Calculated properties

trigonal Ti₆NO (P3̄1c), (101̄1) slab, 8.0 Å film; DFT-LDA; density of states within about 0.2 eV of the Fermi level: 1.049 states/eV per atom
Nb2CN (P63/mmc), (11-20) surface, 4.7 Å film; HSE (remark: doubtful: it includes the strain energy of another functional's geometry); surface energy: 2.65 J/m2
hexagonal Ni₃InBi (P6̄m2); GGA-PBEsol; density of states within about 0.2 eV of the Fermi level: 0.621 states/eV per atom; shear modulus (Hill average): 44.04 GPa; Young's modulus (Hill average): 118.5 GPa; elastic constant C11: 191.4 GPa; elastic constant C12: 133.4 GPa; elastic constant C13: 64.13 GPa
beta-CuI (P3̄m1), Br at the I position (Br_I), 1 in 18; r2SCAN+D3(BJ); calculated widest gap near the Fermi level: 2.103 eV; calculated gap between filled and empty levels: 2.103 eV [experiment: undoped CuI (F-43m): band gap = 3.12 eV]
trigonal Ru₂Co (P3̄m1), (0001) slab, 18.9 Å film; MS-B86bl (remark: doubtful: it includes the strain energy of another functional's geometry); surface energy: 2.78 J/m2
monoclinic VB₃ (C2/m); mTASK; density of states within about 0.4 eV of the Fermi level: 0.165 states/eV per atom
La2O3 (R-3c), (0001) surface, 10.3 Å film; MACE-MPA-0 (machine-learned potential); surface energy: 0.98 J/m2
LaUW2B8 (Amm2); AM05; magnetic moment: 0.02 μB/atom
orthorhombic Y₄Zr₄BiSb₃ (Amm2); GGA-PBEsol; density of states within about 0.4 eV of the Fermi level: 0.889 states/eV per atom; energy of mixing from YZrSb and YZrBi in the I4/mmm structure: 1.231 meV/atom
hexagonal Mg₂RhSn (P6₃/mmc), Ni at the Rh position (Ni_Rh), 1 in 8; BEEF-vdW (remark: doubtful: it includes the strain energy of another functional's geometry); substitution energy: 0.68 eV
orthorhombic Sc₂S₃ (Fddd), (001) slab, 5.5 Å film; GGA-PBEsol; surface energy: 0.67 J/m2
IrNiO₄, film, in (001) orientation,, about 10 Å thick (on the ordered crystal's own axes); GGA-PBEsol; density of states within about 0.2 eV of the Fermi level: 0.683 states/eV per atom; spin polarisation near the Fermi level: -7.39 %; largest spin moment on one atom: 0.347 μB
VMoNi8 (P4/m); GGA-PBEsol; volume: 11.0 Å³/atom
cubic Laves phase LaAl2 (Fd-3m), In substituting for Al, 1 in 16; r²SCAN; density of states within about 0.4 eV of the Fermi level: 0.549 states/eV per atom
hexagonal LuAgSn (P6̄2m); r2SCAN+SOC; density of states within about 0.4 eV of the Fermi level: 0.158 states/eV per atom
monoclinic YC (C2/m), (010) slab, 8.7 Å film; vdW-DF-cx; calculated band gap: 0.00 eV
trigonal YHf₂N₃ (P3̄m1), (112̄0) slab, 4.9 Å film; GGA-PBEsol; density of states within about 0.2 eV of the Fermi level: 0.656 states/eV per atom
hexagonal Y₂LuScO₆ (P6̄m2), (112̄0) slab, 7.2 Å film; SCAN+rVV10; ionization potential: 4.90 eV
orthorhombic Cs₂LiBi (Cmcm), neutral Bi vacancy defect (Vac_Bi), 32-atom cell; r²SCAN (remark: doubtful); net spin moment of the cell: 1 μB
orthorhombic Rh₂Sb (Pnma), (100) slab, 8.5 Å film; r²SCAN; calculated band gap: 0.00 eV
orthorhombic CsAlSe₂ (Ama2); r2SCAN+D4; electron effective mass: 0.34 m_e
Au2Cu2Sn (P4/mbm); r²SCAN; density of states within about 0.2 eV of the Fermi level: 0.231 states/eV per atom
rhombohedral InSnBr₃ (R3̄); MACE-MPA-0 (machine-learned potential) (remark: without LO-TO splitting); highest zone-center phonon: 152 cm-1
tetragonal CaPt₂AlSi (P4/nmm), (100) slab, 12.4 Å film; optB88-vdW; density of states within about 0.2 eV of the Fermi level: 0.493 states/eV per atom